We ran GGA-PBE on HgMgTe$_{3}$Zn (P3m1) and found that its volume is 34 Å3/atom. When BaTiO3 (Amm2) (+4.5% uniaxial strain along [100]) is calculated with GGA-PBE, the volume is 13 Å3/atom. As measured, unstrained BaTiO3 (Amm2) has a volume of 12.85 Å³/atom (diffraction).